PET-OMat-S (machine-learned potential) gives lanthanum scandium aluminum oxide (La2ScAlO6) (P4/mmm, #123) a volume per atom of 12.3 A^3/atom.

PBEsol gives ZrSi2N4 (R3m, #160) (biaxially strained by +1.2% in the (0001) plane) a volume per atom of 10.4 A^3/atom.

PBEsol gives SnSiGe8C2 (Cm, #8) (biaxially strained by +1.6% in the (010) plane) a volume per atom of 20.0 A^3/atom.

When unstrained NiCrO4 (Cmcm) is measured, the volume is 11.57 Å³/atom (diffraction). PBEsol gives NiCrO4 (Cmcm) (-1% uniaxial strain along [100]) a volume per atom of 11.1 A^3/atom.

rigid-ion Morse (force field) gives SnSi2O6 (C2, #5) (biaxially strained by -0.75% in the (001) plane) a volume per atom of 14.6 A^3/atom.

PBE predicts that MnNi2Ge2 (Cmcm) (-1% biaxial strain in the (100) plane) (remark: doubtful) has a volume per atom of 13.7 A^3/atom.

Experimentally, unstrained GaI3O9 (P63) has a volume of 14.56 Å³/atom (290 K, diffraction). PBE predicts that GaI3O9 (P63, #173) (biaxially strained by +2.4% in the (0001) plane) has a volume per atom of 15.8 A^3/atom.

PBE predicts that intermetallic Sm4Fe5Ni3 (P63/mmc, #194) has a volume per atom of 16.4 A^3/atom.

Measurements on BaBr2 (Pnma) find a volume of 33.90 Å³/atom (diffraction). PBEsol+D3 predicts that orthorhombic BaBr2 has a volume per atom of 32.5 A^3/atom.

PBEsol predicts that GeSi5N8 (I-4, #82) (at 8 GPa) has a volume per atom of 9.6 A^3/atom.

MACE-MPA-0 (machine-learned potential) predicts that B2PSb (R3m, #160) (at 8 GPa) has a volume per atom of 14.3 A^3/atom.

PBE predicts that K4P3Br3 (Cm, #8) has a volume per atom of 42.4 A^3/atom.

Experiment gives SbTlSe2 (Cmmm) a volume of 28.21 Å³/atom (diffraction). PET-OMat-S (machine-learned potential) gives SbTlSe2 (R-3m, #166) a volume per atom of 29.4 A^3/atom.

SevenNet-0 (machine-learned potential) gives CuZnNI (R3m) a volume per atom of 18.2 A^3/atom.

GFN1-xTB (tight binding) gives tungsten niobium sulfide (WNbS4) (P-6m2, #187) (biaxially strained by +0.5% in the (0001) plane) a volume per atom of 16.9 A^3/atom.

SevenNet-l3i5 (machine-learned potential) predicts that potassium iron selenide (KFeSe2) (C2/c, #15) has a volume per atom of 27.7 A^3/atom.

PBEsol gives barium calcium silicide (BaCaSi4) (P-3m1, #164) a volume per atom of 22.6 A^3/atom.

In the lab, unstrained Sn (I41/amd) shows a volume of 27.06 Å³/atom (298 K, diffraction). PET-MAD-S 1.6 (machine-learned potential) predicts that Sn (P63/mmc, #194) (biaxially strained by +0.8% in the (11-20) plane) has a volume per atom of 36.0 A^3/atom.

PBEsol predicts that Ba3ZrTi2O9 (P4/mmm) (-1.2% biaxial strain in the (001) plane) has a volume per atom of 13.1 A^3/atom.

CHGNet 0.3.0 (machine-learned potential) gives Al5GaAs4Sb2 (P1, #1) a volume per atom of 25.4 A^3/atom.

MACE-MPA-0 (machine-learned potential) predicts that TaW (Cmmm) has a volume per atom of 17.0 A^3/atom.

PET-OMat-S (machine-learned potential) predicts that lithium niobium silver oxide (LiNb2AgO6) (R32, #155) (-1% strain applied along the [0001] axis) has a volume per atom of 11.9 A^3/atom.

PBEsol gives intermetallic Mg5In2 (C2/m, #12) a volume per atom of 22.7 A^3/atom.

PBE+D3(BJ) gives tungsten tin rhenium sulfide (WSn2ReS8) (P3m1, #156) a volume per atom of 19.5 A^3/atom.